[DD-RSH-CAM] ordered AgInS1.5Se0.5 (space group C2), Al_In, site fraction 1/12: calculated maximum gap around the Fermi energy = 1.848 eV, calculated HOMO-LUMO energy gap ΔEHL = 1.848 eV
[HSE06+D3(BJ)] ordered GaTe0.5Se0.125S0.375 (space group Pm), Br_Te (site 4 of 4), site fraction 1/8 (remark: doubtful): calculated maximum gap around the Fermi energy = 1.016 eV
[r2SCAN+D3(BJ)] TaSe2H (space group R3m), V_Ta (q = 0), 28-site supercell (remark: doubtful): calculated maximum gap around the Fermi energy = 1.299 eV
[HSE12] Hg2Zn5Se7 (space group Imm2), V_Se (q = 0) (site 3 of 4), 28-site supercell: calculated maximum gap around the Fermi energy = 2.093 eV, calculated HOMO-LUMO energy gap ΔEHL = 2.093 eV
[DFT (r2SCAN)] Pb6SeTe5 (space group Pmmm), P_Te (site 3 of 3), site fraction 1/10: calculated maximum gap around the Fermi energy = 0.837 eV, calculated HOMO-LUMO energy gap ΔEHL = 0.000 eV
[GW (G0W0 from PBE)] chalcopyrite MgSiP2 (space group I-42d), Ru substituting for Si, 1 in 10: calculated maximum gap around the Fermi energy = 0.931 eV, calculated HOMO-LUMO energy gap ΔEHL = 0.931 eV [lab value: undoped MgSiP2 (chalcopyrite, I-42d): band gap = 2.34 eV (UV-vis-NIR transmittance)]
[hybrid DFT (HSE06)] Al2B4PAs5 (space group Cm): calculated maximum gap around the Fermi energy = 1.210 eV, calculated HOMO-LUMO energy gap ΔEHL = 1.210 eV
[hybrid DFT (HSE06)] ordered Mg0.25Zn0.75S0.5Se0.5 (space group P3m1): calculated maximum gap around the Fermi energy = 2.546 eV, calculated HOMO-LUMO energy gap ΔEHL = 2.546 eV